formula & space group & functional & V/N [Å3/atom] & experiment \\
\hline
ScBaNaBr$_6$ & P$\bar{3}$1c & DFT (PBE) & 36 & - \\
Ga$_2$BaSe$_4$ & Cccm & r2SCAN meta-GGA & 29 & - \\
LiTaW3B5 & P-1 & DFT (PBE) & 10 & - \\
NH$_4$I$_7$ & R3m & r2SCAN meta-GGA & 34 & - \\
CoRbF$_4$ & P4/mmm & r2SCAN+U & 16 & - \\
BaZrN2 & P4/nmm & r2SCAN meta-GGA & 18 & - \\
ZrLi$_2$S$_3$ & C2/m & DFT (PBE) & 18 & - \\
Nb6SiB & Amm2 & r2SCAN meta-GGA & 16 & - \\
InZn$_2$CuS$_4$ & P$\bar{4}$m2 & HSE06 hybrid DFT & 21 & - \\
NiLiSi$_2$ & Cmcm & DFT (PBE) & 13 & - \\
HfSnCl6 & P312 & r2SCAN+rVV10 & 30 & - \\
C$_5$H$_7$S$_2$Cl & C2/c & r2SCAN+D4 & 12 & - \\
BiBa$_3$As & R$\bar{3}$ & r2SCAN meta-GGA & 49 & - \\
potassium tetrafluorocuprate(II) & Cmce & DFT (PBE) & 16 & volume = 15.85 Å³/atom (diffraction) \\
CuScGe & R3m & r2SCAN meta-GGA & 17 & - \\
tantalum digermanide & P6$_2$22 & r2SCAN meta-GGA & 16 & volume = 15.79 Å³/atom (diffraction) \\
KCs$_2$Sb & F$\bar{4}$3m & HSEsol & 43 & - \\
Ag$_2$Cs$_4$F$_{13}$ & P4/mmm & r2SCAN+rVV10 & 19 & - \\
Pt$_3$Co$_2$La & Pmma & r2SCAN meta-GGA & 17 & - \\
IrNi$_2$W & I4/mmm & r2SCAN meta-GGA & 13 & - \\
Ta10W6PdSe2 & I4/mmm & r2SCAN meta-GGA & 18 & - \\
VReCl6 & P31m & r2SCAN+rVV10 & 24 & - \\
Sc3PbB & Pm-3m & r2SCAN meta-GGA & 20 & volume = 19.75 Å³/atom (diffraction) \\
KGaSn2Se6 & P1 & r2SCAN+rVV10 & 30 & - \\
FeLi$_3$O$_4$ & C2/c & r2SCAN+U & 8 & - \\
Ac$_3$K$_2$Te$_4$ & P$\bar{3}$m1 & r2SCAN+rVV10 & 43 & - \\
GaAcO$_3$ & R$\bar{3}$c & HSE06 hybrid DFT & 12 & - \\
Bi$_2$CaNa$_2$O$_5$ & P1 & r2SCAN+rVV10 & 15 & - \\
Cs$_2$As$_3$ & Fmmm & HSEsol & 39 & - \\
LaRuSi & P4/nmm & r2SCAN meta-GGA & 22 & volume = 20.92 Å³/atom (diffraction) \\
TcMoO$_5$ & P4/n & r2SCAN+U & 13 & - \\
DyCo3B2 & P6/mmm & DFT (PBE) & 11 & volume = 11.02 Å³/atom (diffraction) \\